Task: estimate the r2SCAN+rVV10 result for Sc7In3S12 (C2/c, monoclinic).
Answer: cell volume per atom 21.8 A^3/atom

Task: estimate the r²SCAN result for Rh3Pt8Ge (P-3m1, trigonal).
Answer: cell volume per atom 14.9 A^3/atom

Task: estimate the r2SCAN+rVV10 result for BaTm2Te4 (Pnma, orthorhombic).
Answer: cell volume per atom 34.3 A^3/atom
As measured, it has a volume of 34.16 Å³/atom (diffraction).

Task: estimate the HSE06 result for chalcopyrite zinc silicon phosphide (I-42d, tetragonal).
Answer: cell volume per atom 19.1 A^3/atom

Q: What does revTPSS give for BiCuS (Pnma, orthorhombic)?
A: The cell volume per atom is 21.5 A^3/atom.

Q: What does r2SCAN+rVV10 give for Zn2TeSe (I-42d, tetragonal)?
A: The cell volume per atom is 25.1 A^3/atom.

Q: What does r²SCAN give for Be2GaPN4 (Pc, monoclinic)?
A: The cell volume per atom is 8.6 A^3/atom.

Q: What does r2SCANh give for Ag16Cd8Ge7RuS32 (P1, triclinic)?
A: The cell volume per atom is 23.0 A^3/atom.

Q: What does r²SCAN give for KTi9Ta3C8O6 (P31m, trigonal)?
A: The cell volume per atom is 12.6 A^3/atom.

Task: estimate the r²SCAN result for Rb2Pt2CuAg (Pmmn).
Answer: cell volume per atom 27.7 A^3/atom

Q: What does r2SCAN+U give for Cu3MoO4 (P-1)?
A: The cell volume per atom is 12.4 A^3/atom.

Task: estimate the r²SCAN result for PaCo2Ga (Fm-3m, cubic).
Answer: cell volume per atom 15.8 A^3/atom

Task: estimate the r²SCAN result for RaBa23Bi15O61(NO3) (R3m, rhombohedral).
Answer: cell volume per atom 18.4 A^3/atom

Q: What does r2SCAN+U give for NiFe2Si2O8 (P21/c)?
A: The cell volume per atom is 10.8 A^3/atom.

Q: What does HSE06 give for Se2S (C2, monoclinic)?
A: The cell volume per atom is 33.7 A^3/atom.

Q: What does r²SCAN give for Zr2AuC (P63/mmc, hexagonal)?
A: The cell volume per atom is 17.0 A^3/atom.

Q: What does r²SCAN give for BaNiO2 (Pnma)?
A: The cell volume per atom is 15.6 A^3/atom.
Experiment gives BaNiO2 (Cmcm) a volume of 15.58 Å³/atom (diffraction).

Q: What does r²SCAN give for PrAlO3 (praseodymium aluminate) (I4/mcm, tetragonal)?
A: The cell volume per atom is 10.7 A^3/atom.
As measured, PrAlO3 (R-3c) has a volume of 10.78 Å³/atom (diffraction).

Q: What does r2SCAN+rVV10 give for GaSe2 (P-1)?
A: The cell volume per atom is 25.6 A^3/atom.

Task: estimate the r²SCAN result for Ti8Ru13Ge7 (P1).
Answer: cell volume per atom 13.9 A^3/atom

Q: What does r²SCAN give for Ni2FeSb (P4/nmm, tetragonal)?
A: The cell volume per atom is 15.6 A^3/atom.

Q: What does r2SCAN+U give for GeV2O6 (P42/mnm)?
A: The cell volume per atom is 9.6 A^3/atom.

Task: estimate the r²SCAN result for PaCo2Sn (Fm-3m, cubic).
Answer: cell volume per atom 17.4 A^3/atom

Q: What does r²SCAN give for RbBa2ReO6 (P21/c)?
A: The cell volume per atom is 16.6 A^3/atom.

Q: What does r²SCAN give for Zn2(NH2)F3 (Cmcm, orthorhombic)?
A: The cell volume per atom is 12.6 A^3/atom.

Q: What does r²SCAN give for AlSi23C23N (Cm)?
A: The cell volume per atom is 10.3 A^3/atom.

Q: What does r²SCAN give for LiCa6LaTi8O24 (Pm, monoclinic)?
A: The cell volume per atom is 11.2 A^3/atom.

Task: estimate the r²SCAN result for famatinite Cu3SbS4.
Answer: cell volume per atom 19.4 A^3/atom
Experiment gives it a volume of 19.55 Å³/atom (diffraction).

Q: What does HSE06 give for Bi16Ge3Si9O47(O2) (P1, triclinic)?
A: The cell volume per atom is 14.9 A^3/atom.

Q: What does r²SCAN give for FePd5 (Cmmm)?
A: The cell volume per atom is 14.6 A^3/atom.

Task: estimate the r²SCAN result for KTiAs2 (P63/mmc).
Answer: cell volume per atom 24.1 A^3/atom

Task: estimate the r²SCAN result for ScW4N6 (P-31m, trigonal).
Answer: cell volume per atom 10.7 A^3/atom